According to DFT-r2SCAN, TiTa3Cr8 (R3m) has a magnetization M of 0.00 μB per atom.
At the DFT-r2SCAN level, Pd3Pt4Zn (C2/m) shows a ρλ figure of merit along the worst transport axis of 12.2 ×10⁻¹⁶ Ω m².
At the DFT-r2SCAN level, Hf3NiAl3Si2 (P-62m) shows an average interband contribution to Im(ε) in the 800–2500 nm range of 34.
According to DFT-r2SCAN, tetragonal W2MoCr (P4/mmm, No. 123) has an imaginary part of the interband dielectric function at 0.5 eV of 54, an imaginary part of the interband dielectric function at 0.75 eV of 98, an imaginary part of the interband dielectric function at 1 eV of 60, an imaginary part of the interband dielectric function at 1.25 eV of 40, an imaginary part of the interband dielectric function at 1.5 eV of 30 and an imaginary part of the interband dielectric function at 2 eV of 24.
At the DFT-r2SCAN level, orthorhombic NiRuZnGe (Pmmm, No. 47) shows a lightness (L*) of 78, a CIELAB a* of 0.00, a CIE 1976 b* coordinate of 5 and a CIELAB chroma of 5.
At the DFT-r2SCAN level, tetragonal YAg2Si2 (I4/mmm, No. 139) shows a real dielectric function ε1(633 nm) of 0.64 and an imaginary dielectric function ε2(633 nm) of 16.
According to r²SCAN+U, BaInCrF6 (P3m1) has a Ba 5p PDOS per atom integrated over occupied states of 5.9, an occupied Ba 5p band centre relative to the VBM of -11.78 eV, an In 5s PDOS per atom integrated over occupied states of 1.9, an occupied In 5s band centre relative to the VBM of -1.31 eV, an In 5p PDOS per atom integrated over occupied states of 0.5 and an occupied In 5p band centre relative to the VBM of -4.73 eV.
According to r²SCAN+U, trigonal CsKNpF6 (P-31c, No. 163) has an average Bader charge of Cs of 0.95 e, an average Bader charge of K of 0.91 e, an average Bader charge of Np of 2.77 e and an average Bader charge of F of -0.77 e.
According to DFT-r2SCAN, Ni3CrSe4 (P-43m) has a Ni 3d PDOS per atom integrated over occupied states of 8.8, an occupied Ni 3d band center relative to the Fermi level of -1.92 eV, a Cr 3d PDOS per atom integrated over occupied states of 5.2, an occupied Cr 3d band center relative to the Fermi level of -2.44 eV, a Se 4p PDOS per atom integrated over occupied states of 4.5 and an occupied Se 4p band center relative to the Fermi level of -4.14 eV.
According to DFT-HSE06, monoclinic PbHfGe2O7 (C2, No. 5) has a calculated energy gap of 4.81 eV.
At the DFT-r2SCAN level, monoclinic La2NH3 (C2/m, No. 12) shows a principal component of the electric field gradient at the nitrogen site of -0.82 ×10²¹ V/m², a ηQ(N) of 0.46, a size of the N NMR quadrupolar coupling CQ of 0.404 MHz and a highest N NQR frequency of 0.350 MHz.
According to r²SCAN+rVV10, orthorhombic CsBeScSe3 (Cmcm, No. 63) has a m*h,a of 0.21 m_0, an effective mass of holes in the c direction of 1.5 m_0 and a hole mass along the b-axis of 7.6 m_0.
At the DFT-r2SCAN level, MgTi2Rh5B2 (P4/mbm) shows a magnetization M of 0.00 μB per atom.
At the r²SCAN+U level, monoclinic Fe3Ge2O8 (P2_1/c, No. 14) shows an average Bader charge of Fe of 1.82 e, an average Bader charge of Ge of 2.47 e and an average Bader charge of O of -1.30 e.
At the r²SCAN+rVV10 level, monoclinic KPb2YI8 (P2/m, No. 10) shows a ΔEf of -1.14 eV/atom.
At the DFT-r2SCAN level, tetragonal Sc4RuAu3 (P4/mmm, No. 123) shows a spectral width of the hyperbolic regime of 0.00 eV and an average interband contribution to Im(ε) in the 800–2500 nm range of 20.
At the r²SCAN+U level, U2O5 (C2/c) shows an average Bader charge of U of 2.89 e and an average Bader charge of O of -1.16 e.
According to DFT-r2SCAN, CdSnP14 (Pnma) has a band gap pressure coefficient of -52.9 meV/GPa, a calculated dE_g/d ln V of 0.98 eV and a hydrostatic bulk modulus of 18.6 GPa.
At the DFT-r2SCAN level, monoclinic CeTm3S6 (P2_1/m, No. 11) (remark: One compound that might be among its lowest competing phases, CeTmS3 (from the Materials Project, space group Pnma, with 60 atoms in its primitive cell), went uncalculated, so the energy above the hull may be too low) shows a hull distance of 0.0 meV per atom.
According to DFT-r2SCAN, Zr3InN (Pmmm) has a ρλ figure of merit along the worst transport axis of 24.5 ×10⁻¹⁶ Ω m².
At the DFT-r2SCAN level, tetragonal HfPd9Ag2 (P4/mmm, No. 123) shows an optical absorption per unit volume of a small spherical particle in water between 400 and 700 nm of 16 μm²/μm³ and an optical absorption per unit volume of a small spherical particle in water between 700 and 1350 nm of 4.6 μm²/μm³.
According to r²SCAN + spin-orbit coupling, trigonal KSrRhCl6 (P-31c, No. 163) has a spin splitting of the valence band of 0.00 meV, a valence-band spin-splitting coefficient α of 0.00 eV Å, a conduction-band spin splitting of 0.00 meV and a spin-splitting strength α in the conduction band of 0.00 eV Å.
At the DFT-r2SCAN level, monoclinic Na2LiBr3 (C2/m, No. 12) shows a non-SOC r2SCAN band gap of 5.26 eV.
At the r²SCAN+rVV10 level, triclinic C6H10CuLi2O11 (P-1, No. 2) shows an electron effective mass for density of states calculations of 15 m_0, an effective DOS Nc (T = 300 K) of 1.5e+21 cm⁻³, a spacing of the two lowest conduction bands in the spin channel of the CBM of 0.00 eV, an energy distance to the bottom of the conduction band of opposite spin of 2.38 eV, an effective mass of a hole (m*h) of 49 m_0 and a mh* (DOS) of 19 m_0.
According to DFT-r2SCAN, orthorhombic Y3Ag3Ga8 (Immm, No. 71) has an Y 4d contribution to N(EF) in states per eV per Y atom of 0.42, an Ag 4d contribution to N(EF) in states per eV per Ag atom of 0.051, a Ga 4s contribution to N(EF) in states per eV per Ga atom of 0.031 and a Ga 4p contribution to N(EF) in states per eV per Ga atom of 0.13.
At the r²SCAN+rVV10 level, monoclinic C6H14N8O10S (C2/c, No. 15) shows a VB1–VB2 splitting of 0.00 eV.
At the DFT-r2SCAN level, cubic ScNbMo4 (F-43m, No. 216) shows a volume of 17.5 Å³ per atom.
According to DFT-r2SCAN, Sr7Sn3N2 (Cmmm) has an imaginary part of the interband dielectric function at 3 eV of 11 and an imaginary part of the interband dielectric function at 5 eV of 4.9.
According to DFT-r2SCAN, InGa7N8 (Cm) has a hole mass along the b-axis of 1.4 m_0, a hole mass 2° off the ab-plane normal of 1.5 m_0 and a hole eff. mass (2° from a) of 2.0 m_0.
According to DFT-r2SCAN, orthorhombic La3ZnSn2 (Pnma, No. 62) has a magnitude of the La spin magnetic moment with spin-orbit coupling of 0.12 Bohr magnetons and a net spin moment μS from a spin-orbit calculation of 1.04 μB per formula unit.
At the DFT-r2SCAN level, rhombohedral BaCa2YAu4 (R-3m, No. 166) shows a Ba 5p PDOS per atom integrated over occupied states of 6.0, an occupied Ba 5p band center relative to the Fermi level of -14.03 eV, an Y 4d PDOS per atom integrated over occupied states of 2.4, an occupied Y 4d band center relative to the Fermi level of -2.54 eV, an Au 5d PDOS per atom integrated over occupied states of 9.8 and an occupied Au 5d band center relative to the Fermi level of -4.79 eV.
At the DFT-HSE06 level, triclinic C14H26AuF6N10Ni2O4P (P-1, No. 2) shows a calculated energy gap of 3.84 eV.